Computed values

With r2SCAN+D3(BJ)+SOC, we obtain for orthorhombic BaHgSe2 in Amm2, orthorhombic (-1% [100] uniaxial strain) a volume of 30.9 Å³/atom. As measured, unstrained BaHgSe2 (Pmc21) has a volume of 30.76 Å³/atom (153 K, diffraction). Calculations on triclinic BaBO3 in P1, triclinic with DFT-HSE06 yield a volume of 15.9 Å³/atom.